Calculated properties

CrSbBi (C2/m, no. 12) was studied in r2SCAN+rVV10, where its mass density equals 9.043 g/cm3, its nearest-neighbor distance averaged over all atoms equals 2.786 Å, its length of lattice vector a equals 4.428 Å, its lattice parameter b equals 4.428 Å, its c lattice constant equals 14.51 Å and its conventional unit cell angle β equals 98.76 °.

Within GW (G0W0 from HSE06), 3R-InSe is found to have a calculated minimum vertical band gap of 1.481 eV. Experiment gives it a smallest direct gap of 1.35 eV (rhombohedral).

C10H6Cl2AgI4N2 (P-1) (on the lattice of C10H6Cl2CuI4N2) was studied in rVV10, where its N(E) within ~0.4 eV of E<sub>F</sub> equals 0.124 states/eV per atom.

alpha-TeO2 (P41212) (+2% uniaxial strain along [001]) was studied in DD-r2SCANH, where its calculated minimum vertical band gap equals 4.845 eV. Experiment gives unstrained TeO2 (alpha-TeO2 (paratellurite), P41212) a smallest direct gap of 3.79 eV (powder, diffuse reflectance spectroscopy).

Within DFT (PBEsol), BaAl<sub>2</sub>NbO<sub>6</sub> (I-42m, no. 121) (external pressure of 4 GPa) is found to have a N(E) within ~0.2 eV of E<sub>F</sub> of 0.570 states/eV per atom.

Within DFT (PBEsol), CaLaGdCu<sub>6</sub> (P6/mmm, no. 191) is found to have a cell volume per atom of 18.8 Å^3/atom.

Within PBEsol+DMFT, CaRhCoP2 (I-4m2) (+1.5% biaxial strain in the (100) plane) is found to have a maximum dynamically screened moment of a d shell in the paramagnetic state of 0.399 Bohr magnetons, a largest instantaneous d-electron local moment of 1.415 Bohr magnetons and an effective mass enhancement of 1.506.

Sn<sub>2</sub>CdS<sub>3</sub> (Cmmm, no. 65) (Cmmm site ordering) was studied in MACE-MPA-0 (machine-learned potential), where its Voigt–Reuss–Hill shear modulus equals 19.72 GPa, its VRH Young's modulus equals 52.92 GPa, its largest normal-mode wavenumber at the simulation cell's Brillouin-zone center equals 209.2 cm^-1, its total energy with respect to the I4/mmm-ordered phase equals 13.78 meV atom⁻¹, its Poisson's ratio (Hill) equals 0.342 and its isotropic aggregate V<sub>P</sub> equals 3.967 km s⁻¹.

Within DFT-LDA, Ti<sub>2</sub>NiSi<sub>2</sub> (P4/mbm, no. 127) is found to have a N(E) within ~0.2 eV of E<sub>F</sub> of 0.583 states/eV per atom.

Within HSE06 hybrid DFT, CoPtPd<sub>2</sub>Si<sub>5</sub> (P3m1, no. 156) (+3% uniaxial strain parallel to [0001]) is found to have a cell volume per atom of 15.2 Å^3/atom.

Within r2SCAN meta-GGA, Ir<sub>2</sub>Ni<sub>4</sub>Al<sub>2</sub>C (P4/mmm, no. 123) (constrained to the Ir<sub>2</sub>Ni<sub>4</sub>In<sub>2</sub>C lattice) is found to have a nearest-neighbor distance averaged over all atoms of 2.238 Å and a mean distance d<sub>avg</sub> of the 12 nearest atoms from the Al site of 2.743 Å.

Within DFT (PBEsol), Co4Si (I4/m) (spins alternating (001) planes) is found to have a N(E) within ~0.4 eV of E<sub>F</sub> of 1.545 states/eV per atom, a highest spin moment of any atom of 0.000 Bohr magnetons and an energy relative to the ferromagnetically initialized state of 15.23 meV per Co atom.

Within BEEF-vdW, Na<sub>2</sub>MgZrSeS<sub>3</sub> (C2/m, no. 12) (ordered C2/m structure with 50% unlike-atom pairs) (remark: doubtful: it includes the strain energy of another functional's geometry) is found to have a formation energy per atom of -1.47 eV per atom.

FeCo<sub>4</sub>Cu<sub>3</sub> (Pmmm, no. 47) ((100)-plane biaxial strain: +1%) was studied in PBEsol+DMFT, where its maximum dynamically screened moment of a d shell in the paramagnetic state equals 2.205 Bohr magnetons and its largest instantaneous d-electron local moment equals 2.559 Bohr magnetons.

CaAu<sub>4</sub>Bi<sub>4</sub> (I4/m, no. 87) was studied in PET-OMat-S (machine-learned potential) (remark: without LO-TO splitting), where its ω<sub>max</sub>(Γ) equals 169 cm^-1.

Within DFT (PBEsol), RbTe (Pbam, no. 55) (uniaxial [100] strain of +2.4%, laterally clamped) is found to have a calculated E<sub>gap</sub> of 0.82 eV.

Within optB86b-vdW, LaZnGe (P63/mmc) is found to have a formation energy per atom of -0.73 eV per atom.

Ti<sub>2</sub>Ir<sub>2</sub>Co<sub>2</sub>MgGa (P-4m2, no. 115) was studied in DFT (PBEsol), where its stiffness matrix element C13 equals 180.2 GPa, its stiffness matrix element C33 equals 243.2 GPa, its stiffness matrix element C44 equals 110.0 GPa, its highest spin moment of any atom equals 0.596 Bohr magnetons, its Poisson's ratio (Hill) equals 0.350 and its isotropic aggregate V<sub>P</sub> equals 5.212 km s⁻¹.

Within DFT (PBEsol), NaBeSb (P4/nmm, no. 129) is found to have a cell volume per atom of 21.0 Å^3/atom. As measured, NaBeSb (P63/mmc) has a volume of 23.10 Å³/atom (diffraction).

Cu<sub>2</sub>PbTe<sub>3</sub> (Imm2, no. 44) (external pressure of 2 GPa) was studied in WC, where its N(E) within ~0.2 eV of E<sub>F</sub> equals 0.521 states/eV per atom.

Within BEEF-vdW, Pd<sub>2</sub>Ni<sub>12</sub>CuAg (Cmmm, no. 65) is found to have a N(E) within ~0.4 eV of E<sub>F</sub> of 1.393 states/eV per atom, a spin polarisation in the vicinity of the Fermi level of -65.11 % and a highest spin moment of any atom of 0.660 Bohr magnetons.

Sr<sub>2</sub>PdGa<sub>3</sub> (Fmmm, no. 69) was studied in DFT (PBEsol), where its cell volume per atom equals 24.4 Å^3/atom.

FePt6Zn (P4/mmm) was studied in MACE-MPA-0 (machine-learned potential), where its formation energy per atom equals -0.28 eV per atom.

Sc<sub>5</sub>Hf<sub>3</sub>C<sub>8</sub> (R-3m, no. 166) was studied in SevenNet-l3i5 (machine-learned potential), where its Voigt–Reuss–Hill shear modulus equals 126.7 GPa, its VRH Young's modulus equals 306.3 GPa, its stiffness matrix element C11 equals 342.6 GPa, its stiffness matrix element C12 equals 87.45 GPa, its stiffness matrix element C13 equals 96.58 GPa and its stiffness matrix element C33 equals 330.0 GPa.

Sc<sub>3</sub>Ni<sub>2</sub>Ag (P4/mmm, no. 123) (constrained to the Sc<sub>3</sub>Pd<sub>2</sub>Ag lattice) was studied in HSE06 hybrid DFT, where its N(E) within ~0.2 eV of E<sub>F</sub> equals 0.508 states/eV per atom.

Within r2SCAN meta-GGA, SrPdAs (P-6m2, no. 187) is found to have a stiffness matrix element C33 of 88.67 GPa, a stiffness matrix element C44 of 28.43 GPa, a Poisson's ratio (Hill) of 0.299, an isotropic aggregate V<sub>P</sub> of 4.291 km s⁻¹, a polycrystalline transverse sound velocity of 2.295 km s⁻¹ and a Debye temperature from elastic constants of 265.4 K.

GaAl<sub>2</sub>Bi<sub>3</sub> (P3m1, no. 156) was studied in optPBE-vdW, where its formation energy per atom equals 0.02 eV per atom.

Within HSE06 hybrid DFT, NpCuSbO (P4/nmm, no. 129) (sheared by +3.6% between the [110] and [001] axes) is found to have a magnetization M of 0.81 Bohr magnetons per atom.

Lu<sub>2</sub>SSe<sub>2</sub> (Immm, no. 71) was studied in mTASK, where its orientationally averaged effective hole mass (harmonic average) equals 0.439 m_e.

Within PET-MAD-S 1.6 (machine-learned potential), YIn<sub>2</sub>AlAs<sub>4</sub> (I4/mmm, no. 139) is found to have a formation energy per atom of -0.51 eV per atom.

Within HSE06 hybrid DFT, Mo4GaTe4Se4 (F-43m) (+1.5% biaxial strain in the (001) plane, other dimensions held) is found to have a highest spin moment of any atom of 0.247 Bohr magnetons.

Within GFN1-xTB (tight binding), Al<sub>5</sub>NPAs<sub>3</sub> (R3m, no. 160) is found to have a cell volume per atom of 19.7 Å^3/atom.